Formula	Space group	Case	measured	Theory	Volume per atom [A^3/atom]
tetragonal C3Lu2Y2	I-4	-	-	r²SCAN+rVV10	16
triclinic B26LiN26	P-1	-	-	r²SCAN+D4	9
CeHf3O8	P1	-	-	r2SCAN meta-GGA	12
CsCl-type CoSi	-	-	-	r2SCAN meta-GGA	11
orthorhombic IrPRh	Pnma	-	-	r2SCAN meta-GGA	14
rhombohedral S2Sb2Se	R-3m	-	-	r²SCAN+rVV10	25
orthorhombic CsCuS2SeTi	Cmcm	-	-	r²SCAN+rVV10	23
α-Gd2S3	-	-	volume 22.06 Å³/atom (293 K, diffraction)	r2SCAN meta-GGA	22
cubic InIrP6	Pn-3	-	-	r2SCAN meta-GGA	18
trigonal F6LiV	P-31c	-	-	r²SCAN+U+rVV10	12
tetragonal As4CsPd6Rh4Zn4	I4/mmm	-	-	r²SCAN+rVV10	17
Cs3Ta2As4O12Cl	P-3	-	-	r2SCAN meta-GGA	21
monoclinic La4O9Zn3	Cc	-	-	r²SCAN+U	14
Ti3Ta2Re4Pd	P4/mmm	-	-	r2SCAN meta-GGA	16
orthorhombic As2K2Pd	Cmcm	-	-	r²SCAN+rVV10	27
orthorhombic As2BeGe	Pca21	-	-	HSE06 hybrid DFT	20
wurtzite MgS	P63mc	-	MgS (Fm-3m): volume 17.61 Å³/atom (diffraction)	r²SCAN+rVV10	23
Zr2Ir4ZnAl	I4/mmm	-	-	r2SCAN meta-GGA	16
Sb2Te3	P-3c1	-	Sb2Te3 (R-3m): volume 31.97 Å³/atom (302 K, diffraction)	r²SCAN+D4	35
triclinic Al2B3LiO10Si	P-1	-	-	r2SCAN meta-GGA	8
trigonal Cd9Cl4F10H2I2O2	P-3m1	-	-	HSE06+D3	17
tetragonal Bi2O2Se	I4/mmm	-	volume 18.49 Å³/atom (diffraction)	r²SCAN+rVV10	18
monoclinic Bi18KLa4Ti12	C2/m	-	-	r²SCAN+rVV10	26
Mg4N2Te	Fd-3m	-	-	r²SCAN+rVV10	17
trigonal Ag15Br18GaLi2	P31m	spin-unpolarized	-	r²SCAN+D4	27
IrTaO4	I41md	-	-	r2SCAN meta-GGA	11
hexagonal CdMg3Te4	P63/mmc	-	-	r²SCAN+rVV10	27
Sr7Pt7GaAlF48	P1	-	-	r²SCAN0	15
hexagonal MgMn6Si2Sn4	P6/mmm	-	-	r2SCAN meta-GGA	17
CdZn3In2Al2As4S4	P1	-	-	r2SCAN meta-GGA	23
monoclinic B7V3	C2/m	-	-	r2SCAN meta-GGA	8
trigonal KSeTe2Th2	P-3m1	-	-	r2SCAN meta-GGA	33